DFT results

Experimentally, MoBr3 (Pmmn) has a volume of 28.70 Å³/atom (298 K, diffraction). At the rev-vdW-DF2 level, MoBr3 in #59 shows a volume of 28.3 Å³/atom.
According to rev-vdW-DF2, CsCl-type CsBr has a volume of 39.0 Å³/atom.
Experimentally, Bi2MnTe4 (R-3m) has a volume of 31.69 Å³/atom (diffraction). According to PBE+D3, Bi2MnTe4 in R-3m (remark: D3 may have made this false) has a volume of 30.4 Å³/atom.
Experiment gives Lu2O3 (Ia-3) a volume of 14.04 Å³/atom (diffraction). At the vdW-DF-cx level, cubic Lu2O3 shows a volume of 13.8 Å³/atom.
Measurements on YbAgGe (P-62m) find a volume of 19.81 Å³/atom (diffraction). According to vdW-DF3-opt2, YbAgGe in P-62m has a volume of 20.4 Å³/atom.
As measured, H4B2O4 (P21/c) has a volume of 8.98 Å³/atom (273 K, diffraction). At the BEEF-vdW level, H4B2O4 in #14 shows a volume of 10.3 Å³/atom.
Experiment gives B2S3 (P21/c) a volume of 20.04 Å³/atom (diffraction). According to RPBE, monoclinic B2S3 (remark: it relaxed far from the starting structure) has a volume of 33.4 Å³/atom.
Experimentally, CeCoIn5 (P4/mmm) has a volume of 22.80 Å³/atom (diffraction). According to vdW-DF2, CeCoIn5 in #123 has a volume of 25.9 Å³/atom.
As measured, Rb2AgVS4 (Fddd) has a volume of 28.16 Å³/atom (diffraction). According to r2SCAN+D4, Rb2AgVS4 in #70 has a volume of 27.9 Å³/atom.
According to revPBE+D3, Ti2SnC MAX phase in P63/mmc has a volume of 14.2 Å³/atom.
Experimentally, ZrMo2 (Fd-3m) has a volume of 18.20 Å³/atom (diffraction). According to r2SCAN0, C15 ZrMo2 has a volume of 18.0 Å³/atom.
Experimentally, Mg(OH)2 (P-3m1) has a volume of 8.15 Å³/atom (diffraction). At the AM05 level, brucite Mg(OH)2 shows a volume of 8.1 Å³/atom.
When MgTi2O5 (Cmcm) is measured, the volume is 11.37 Å³/atom (diffraction). According to RPBE, pseudobrookite MgTi2O5 has a volume of 11.9 Å³/atom.
At the r2SCANh level, EuCdGeSe4 in Ama2 shows a volume of 27.7 Å³/atom.
According to PBE+D3, BSb in #216 has a volume of 17.8 Å³/atom.
When Bi3O4Cl (C2/c) is measured, the volume is 18.66 Å³/atom (293 K, diffraction). At the BEEF-vdW level, Bi3O4Cl in #15 shows a volume of 20.3 Å³/atom.
According to PBEsol, MgCu2-type LuAl2 has a volume of 18.9 Å³/atom.
In experiments on SrC2 (I4/mmm), the volume is 19.09 Å³/atom (diffraction). According to revTPSS, tetragonal SrC2 has a volume of 19.1 Å³/atom.
Experiment gives Sr2SnS3F2 (Pnma) a volume of 20.79 Å³/atom (diffraction). At the PBE level, Sr2SnS3F2 in #62 shows a volume of 21.6 Å³/atom.
Experiment gives AgGaS2 (I-42d) a volume of 21.30 Å³/atom (diffraction). According to r2SCAN, chalcopyrite AgGaS2 has a volume of 21.5 Å³/atom.
When UO2 (Fm-3m) is measured, the volume is 13.63 Å³/atom (diffraction). At the PBEsol level, fluorite UO2 shows a volume of 12.8 Å³/atom.
As measured, Ba5In4Te4S7 (Imm2) has a volume of 31.43 Å³/atom (293 K, diffraction). According to PBEsol, Ba5In4Te4S7 in #44 has a volume of 30.8 Å³/atom.
As measured, BaF2 (Fm-3m) has a volume of 19.86 Å³/atom (diffraction). At the MS2 level, cubic BaF2 shows a volume of 19.7 Å³/atom.
When BaTe (Fm-3m) is measured, the volume is 42.62 Å³/atom (diffraction). At the r2SCANh level, rocksalt BaTe in #225 shows a volume of 44.0 Å³/atom.
According to revPBE, Hg3AsS4Br in #186 (remark: it relaxed far from the starting structure) has a volume of 40.0 Å³/atom.
In experiments on TaPt3 (P21/m), the volume is 15.35 Å³/atom (diffraction). At the PBEsol level, TaPt3 in #11 shows a volume of 15.4 Å³/atom.
At the PBE+D3 level, Fe2P-type Pd2Ge shows a volume of 14.8 Å³/atom.
Measurements on Cu4O3 (I41/amd) find a volume of 12.09 Å³/atom (diffraction). According to r2SCAN, Cu4O3 in I41/amd (remark: in a magnetic state that probably isn't this functional's lowest, since another run in it finds one of lower formation energy) has a volume of 11.9 Å³/atom.
At the RPBE level, LuCo3 in #166 shows a volume of 14.5 Å³/atom.
In experiments on Cs2HgSe2 (Pbam), the volume is 39.83 Å³/atom (100 K, diffraction). At the r2SCAN+D4 level, Cs2HgSe2 in #55 shows a volume of 41.0 Å³/atom.
At the r2SCAN level, Nb4AlC3 MAX phase shows a volume of 13.0 Å³/atom.
Experiment gives Co2MnSi (Fm-3m) a volume of 11.09 Å³/atom (diffraction). According to r2SCAN, Heusler Co2MnSi in #225 has a volume of 10.9 Å³/atom.